| Crystal | Space group | Case | Functional | Remark | Result | experimental value |
|---|---|---|---|---|---|---|
| HfZrN2 | P-6m2 | O substituting for N, under -1.2% of biaxial strain in the (0001) plane, 12.5% O | LDA | - | N(E) within ~0.4 eV of EF 0.284 states/eV per atom | - |
| P2O5 | Fdd2 | neutral O vacancy (site 2 of 3), 42-atom cell, P-rich | PBEsol | - | formation energy 1.54 eV | - |
| rock-salt CaO | Fm-3m | (110) surface, 13.3 Å film | vdW-DF | doubtful: it includes the strain energy of another functional's geometry | specific surface energy 1.73 J/m² | CaO (Fm-3m): mean surface energy = 1.3 J/m² |
| AlLiO₂ | P4₁2₁2, No. 92 | neutral Al vacancy, 32-atom cell | HSE06@PBE | - | theoretical largest spacing between adjacent energy levels near the Fermi level 4.080 eV; theoretical gap between the highest occupied and lowest unoccupied levels 1.261 eV; cell spin magnetic moment 3 μ_B; max. atomic spin moment ms 0.373 μ_B | - |
| ZrTiSi2 | Pmc21 | (010) surface, 15.4 Å film | LDA | - | E_vac − EF 3.99 eV | - |
| Au | Fm-3m | (111) surface, 21.2 Å film | r2SCAN+D3(BJ) | doubtful: it includes the strain energy of another functional's geometry | specific surface energy 1.21 J/m² | Au (Fm-3m): mean surface energy = 1.41 J/m² (near melting point) |
| MoCrN₂ | P3m1, No. 156 | neutral N vacancy (site 4 of 4), 32-atom cell, from the pure elements | PET-OMAD-S (machine-learned potential) | - | formation energy 1.79 eV | - |
| Ga₄Te₂SeS | P3m1, No. 156 | Si at the Ga position (site 4 of 4), 1 in 16 | PBE+D3(BJ) | - | cell parameter a 3.897 Å; length of lattice vector c 16.13 Å; average distance from the impurity site to the 4 nearest atoms 2.544 Å; relative change in volume per atom -0.281 % | - |
| Li3PSe4 | I-42m | (100) surface, 6.0 Å film | HSE06 | - | ionization potential (IP) 5.83 eV | - |
| Zn₃MgO₄ | P3m1, No. 156 | (112̄0)-oriented surface, 8.2 Å film | PBE | - | mean nearest-neighbour (NN) spacing 1.940 Å; extent of the slab's atomic coordinates along the surface normal 6.603 Å; separation of the closest pair of atoms 1.870 Å | - |
| In3Al2GaP3As3 | Cm | (010) surface, 6.1 Å film | LDA | - | electron affinity (EA) 4.89 eV | - |
| SrBa₃F₄Cl₄ | I4mm, No. 107 | - | r2SCAN+rVV10 | doubtful: it includes the strain energy of another functional's geometry | BaFCl–SrFCl mixing energy (P4/nmm endmembers as reference) 9.750 meV per atom | - |
| pyrite CoS₂ | - | - | PBEsol | - | volume per atom 13.1 Å³ per atom | volume = 14.16 Å³/atom (295 K, diffraction) |
| MoW₂S₃Se₃ | - | two-dimensional (2D) nanosheet | HSE06@PBE | doubtful | ionization potential (IP) 5.44 eV | - |
| Bi₄S₃Te₃ | Cm, No. 8 | (010)-oriented surface, 8.4 Å film | LDA | - | ionization potential (IP) 4.84 eV | - |
| Sn₂SiGe₇ | Cm, No. 8 | neutral Sn vacancy (next to 4 Ge), 30-atom cell, from the pure elements | LDA | doubtful: it includes the strain energy of another functional's geometry | formation energy 2.97 eV | - |
| InAlP2 | P-4m2 | Ge substituting for Al, 1 in 8 | PBEsol+D3(BJ) | - | theoretical largest spacing between adjacent energy levels near the Fermi level 0.651 eV; theoretical gap between the highest occupied and lowest unoccupied levels 0.000 eV | In0.5Al0.5P (zincblende random alloy, F-43m): smallest direct gap = 2.6 eV (film, low-temperature optical absorption) |
| SiGe | Pmma, No. 51 | - | r2SCAN | doubtful: it includes the strain energy of another functional's geometry | E_form 0.02 eV atom⁻¹ | - |
| In3NAs2 | P3m1 | S substituting for N, 1 in 4 | PBE+D3 | doubtful: it includes the strain energy of another functional's geometry | substitution energy E_sub -2.92 eV | - |
| Sn₂SiGe₃ | P3m1, No. 156 | In at the Sn position (next to 4 Ge), 1 in 8 | PBE | - | N(E) within ~0.4 eV of EF 0.137 states/eV per atom | - |
| CuAu-ordered GaInP₂ | P4̄m2, No. 115 | S at the P position, 1 in 16 | PBE+D3 | doubtful: it includes the strain energy of another functional's geometry | substitution energy E_sub 0.23 eV | - |
| Al₉Ba₅ | R3̄m, No. 166 | - | PET-MAD-S 1.6 (machine-learned potential) | - | compression modulus 38 GPa | - |
| rock-salt HfN | - | H at the N position, 1 in 16 | PET-OMat-S (machine-learned potential) | - | substitution energy E_sub 3.12 eV | - |
| PtNiGe2 | Pmc21 | (010) surface, 18.2 Å film | PBEsol | doubtful: it includes the strain energy of another functional's geometry | specific surface energy 1.86 J/m² | - |
| PtSSe | P2₁/m, No. 11 | two-dimensional (2D) nanosheet, 3 layers | PBE+D3(BJ) | - | ionization potential (IP) 4.98 eV | - |
| 2H-WTe₂ | - | two-dimensional (2D) nanosheet, 2 layers | rev-vdW-DF2 | - | ionization potential (IP) 4.91 eV | - |
| Bi2Sb2Se3Te3 | Cm | neutral Sb vacancy (site 2 of 2), 30-atom cell, from the pure elements | PBE+D3(BJ) | - | formation energy 2.26 eV | - |
| IrNi₅Pd₂Si₈ | Cm, No. 8 | - | PBEsol | - | volume per atom 12.9 Å³ per atom | - |
| ZnCd₃SeS₃ | Pmm2, No. 25 | - | revTPSS | doubtful: it includes the strain energy of another functional's geometry | E_form -0.58 eV atom⁻¹ | - |
| W2Mo | Cmme | - | r2SCAN | - | theoretical electronic band gap 0.00 eV | - |
| C | Fd3̄m, No. 227 | N at a substitutional site, 1 in 54 | LDA | doubtful: it includes the strain energy of another functional's geometry | substitution energy E_sub 3.81 eV | - |
| Mg5ZnO6 | Cmmm | - | HSEsol | - | theoretical largest spacing between adjacent energy levels near the Fermi level 4.579 eV; theoretical gap between the highest occupied and lowest unoccupied levels 4.579 eV | - |